ordered Ta0.5Nb0.5N in P-6m2, no. 187, (0001) biaxial strain, ε = -1.2% / MACE-MPA-0 (machine-learned potential) / mean atomic volume 11 A^3/atom
MgHgZn2O4 in P3m1 / GGA-PBE / mean atomic volume 14 A^3/atom
SrYIr4C4 in F222, no. 22, at p = 8 GPa / PET-MAD-S 1.6 (machine-learned potential) / mean atomic volume 14 A^3/atom
Fe5Co3 in Im-3m, no. 229, (111) biaxial strain, ε = -3% / CHGNet 0.3.0 (machine-learned potential) / mean atomic volume 11 A^3/atom
GeAs2S2Te2 in Imm2, at 4 GPa / r²SCAN / mean atomic volume 23 A^3/atom
Pd2GeSi in P4/mmm / GGA-PBE / mean atomic volume 15 A^3/atom
rock-salt ZrN in Fm-3m, no. 225 / r²SCAN / mean atomic volume 12 A^3/atom; vs expt.: volume = 11.99 Å³/atom (diffraction)
Mn7Pt15Zn6 in P-3m1, no. 164 / GGA-PBE / mean atomic volume 15 A^3/atom
anatase TiO2 in I41/amd, no. 141 / Buckingham (force field) / mean atomic volume 11 A^3/atom; vs expt.: volume = 11.17 Å³/atom (diffraction)
matlockite-type BaFBr in P4/nmm, no. 129 / PET-OMat-S (machine-learned potential) / mean atomic volume 26 A^3/atom; vs expt.: volume = 25.20 Å³/atom (diffraction)
W2Ta2S3Se5 in P3m1 / vdW-DF-cx / mean atomic volume 20 A^3/atom
ordered ZnGe0.5Si0.5N2 in Pc, no. 7, (010) biaxial strain, ε = +1.5% / PET-MAD-S 1.6 (machine-learned potential) / mean atomic volume 11 A^3/atom
Ti2NbVN4 in C2/m, no. 12, (001) biaxial strain, ε = +3.6% / GGA-PBEsol / mean atomic volume 10 A^3/atom
CoRuAl2 in P4/mmm, no. 123, at p = 6 GPa / GGA-PBE / mean atomic volume 12 A^3/atom
ScAlO3 in R3c, no. 161, (0001) biaxial strain, ε = +2% / rigid-ion Morse (force field) / mean atomic volume 10 A^3/atom; vs expt.: unstrained ScAlO3 (Pnma): volume = 9.30 Å³/atom (293 K, diffraction)
AlPS4 in P222 / PET-MAD-S 1.6+D3(BJ) (machine-learned potential) / mean atomic volume 25 A^3/atom; vs expt.: volume = 23.99 Å³/atom (diffraction)